First-principles data

formula, symmetry, system, functional, remark, result, experimental value
Hf3ZrO8 (hafnium zirconium oxide), "P-42m, No. 111", -, HSE, -, theoretical maximum bandgap in the neighbourhood of the Fermi energy 6.095 eV; theoretical HOMO-LUMO gap 6.095 eV, -
Cd2SeTe, "P3m1, No. 156", "neutral Te vacancy, 36-atom cell", HSE06@PBE, -, theoretical maximum bandgap in the neighbourhood of the Fermi energy 1.331 eV; theoretical HOMO-LUMO gap 1.331 eV, -
HfSnS4 (hafnium tin sulfide), "P-3m1, No. 164", "Sb-on-Hf substitution, 11.1% Sb", HSE, -, theoretical maximum bandgap in the neighbourhood of the Fermi energy 0.683 eV; theoretical HOMO-LUMO gap 0.000 eV; cell spin magnetic moment 0.989 μ_B; maximum spin magnetic moment on a single atom 0.152 μ_B, -
lanthanum aluminum oxide, "Imma, No. 74", "Bi-on-La substitution, 1 in 8", HSE06@PBE, -, theoretical maximum bandgap in the neighbourhood of the Fermi energy 5.916 eV; theoretical HOMO-LUMO gap 5.916 eV, "undoped LaAlO3 (R-3c): band gap = 5.6 eV (single crystal, optical measurement)"
potassium niobium oxide, "Amm2, No. 38", "neutral Nb vacancy, under -1% of biaxial strain in the (100) plane, 30-atom cell", HSE06@PBE, doubtful, theoretical maximum bandgap in the neighbourhood of the Fermi energy 2.694 eV, -
Be4Se3S, "P-43m, No. 215", "neutral S vacancy, 64-atom cell", mBJ, -, theoretical maximum bandgap in the neighbourhood of the Fermi energy 2.543 eV; theoretical HOMO-LUMO gap 2.543 eV, -
LiMgVO4 (lithium magnesium vanadium oxide), "Cmcm, No. 63", "P-on-O substitution (4-fold site), 1 in 16", PBEsol0, -, theoretical maximum bandgap in the neighbourhood of the Fermi energy 1.516 eV; theoretical HOMO-LUMO gap 0.000 eV; cell spin magnetic moment 1 μ_B; maximum spin magnetic moment on a single atom 0.386 μ_B, "undoped LiMgVO4 (Cmcm): band gap = 3.43 eV (powder, UV-Vis diffuse reflectance)"
AlGaP2Se8, "C2, No. 5", "Cl-on-Se substitution (site 3 of 4), 12.5% Cl", r²SCAN0, doubtful, theoretical maximum bandgap in the neighbourhood of the Fermi energy 1.840 eV, -
B4 magnesia, -, -, HSE06@PBE, -, theoretical maximum bandgap in the neighbourhood of the Fermi energy 5.150 eV; theoretical HOMO-LUMO gap 5.150 eV, "MgO (magnesia, Fm-3m): band gap = 7.8 eV"
tantalum(V) oxide, "Pbam, No. 55", "neutral O vacancy (site 3 of 3), 28-atom cell", B3LYP, -, theoretical maximum bandgap in the neighbourhood of the Fermi energy 2.511 eV; theoretical HOMO-LUMO gap 2.414 eV, undoped Ta2O5 (phase not stated): band gap = 3.9 eV
GaAlN2, P3m1, "neutral Al-on-Ga antisite, 36-atom cell", PBE+D3(BJ), -, theoretical maximum bandgap in the neighbourhood of the Fermi energy 3.091 eV; theoretical HOMO-LUMO gap 3.091 eV, -
KNa4Cl5 (potassium sodium chloride), "C2/m, No. 12", "Cd-on-Na substitution (site 1 of 2), 1 in 12", PBE0@PBE, -, theoretical maximum bandgap in the neighbourhood of the Fermi energy 3.795 eV; theoretical HOMO-LUMO gap 1.548 eV; cell spin magnetic moment 0.972 μ_B; maximum spin magnetic moment on a single atom 0.252 μ_B, -